Computed values

formula, space group, case, experimental value, theory, atomic volume [Å3/atom]
VNaO2S, P4/mmm, -, -, PET-OMat-S (machine-learned potential), 13.7
AlAuSSe, Pmn2_1, -, -, WC, 19.4
W2Nb2S5Se3, P3m1, -, -, PBE+D3(BJ), 18.9
Pb4SnSi, P3m1, -, -, PBE, 37.9
Al3P2As, P3m1, +0.75% uniaxial strain along [0001], -, GFN1-xTB (tight binding), 21.5
TiO2, P6_222, -, TiO2 (P42/mnm): volume 10.41 Å³/atom (diffraction), PET-MAD-S 1.6+D3(BJ) (machine-learned potential), 19.6
CSiO4, I41md, -, -, PBEsol, 9.5
PbCa3F8, Cmmm, -, -, PBEsol, 14.3
WMo2ReS8, Pmm2, +1.5% uniaxial strain along [001], -, optB88-vdW, 18.6
face-centered cubic Co, -, +1.2% equibiaxial strain in (001), unstrained Co (Fm-3m): volume 11.13 Å³/atom (diffraction), PBE, 11.1
Zn6S3Te2Se, P31m, -, -, revPBE+D3, 22.6
VGe3, Pm-3n, uniaxial [111] strain of +1.6%, -, PBEsol, 15.7
Mg4H7F, Amm2, uniaxial [010] strain of -1.5%, -, PET-MAD-S 1.6 (machine-learned potential), 10.0
α-CsCl, Pm-3m, +1.5% equibiaxial strain in (110), unstrained CsCl (Pm-3m): volume 34.84 Å³/atom (diffraction), PET-OMAD-S+D3(BJ) (machine-learned potential), 32.2
GaIn3Te2Se2, P3m1, -, -, r2SCAN+rVV10, 31.2
Si2CN4, Aea2, -2.4% equibiaxial strain in (001), -, MACE-MPA-0+D3(BJ) (machine-learned potential), 12.8
Ba2ZrSnO6, P4/mmm, -, -, PBEsol, 14.4
ZrHfSi2O8, C222, -, -, PET-OMAD-S (machine-learned potential), 11.3
HfCO4, Cc, -, -, PBE, 14.7
Nb2LiNaO6, R3, -, -, CHGNet 0.3.0 (machine-learned potential), 12.0
InGa3Se3S, P3m1, at 3 GPa, -, PBE+D3(BJ), 22.9
CuAgAu2, Fm-3m, -, -, PBEsol, 15.6
ReWS3Se, P3m1, -, -, rVV10, 19.1
K2O6BrCl, Cm, -, -, SevenNet-l3i5 (machine-learned potential), 18.1